{"formula": "FeGa2O4", "sg": "Imma", "xc": "HSE06 hybrid DFT", "free path beyond which half of the heat is carried at 300 K by the Boltzmann equation in HSE06 [nm]": 118.6, "share of the heat-carrying phonons' scattering that is by four-phonon collisions at 300 K by the Boltzmann equation in HSE06 [%]": 3.6}
{"formula": "PrLuSe3", "sg": "Cmcm", "experiment": "volume = 25.67 Å³/atom (193 K, diffraction)", "xc": "r2SCAN meta-GGA", "volume [Å³/atom]": 26}
{"formula": "Cr2AlB2 MAB phase", "xc": "r2SCAN meta-GGA", "highest vibration at Γ, without the longitudinal shift [cm⁻¹]": 880, "lowest optical vibration [cm⁻¹]": 274, "root-mean-square frequency of the vibrations [cm⁻¹]": 457}
{"formula": "Ir7Pt", "sg": "R-3m, No. 166", "xc": "r²SCAN+rVV10", "energy of formation [eV/atom]": 0.0}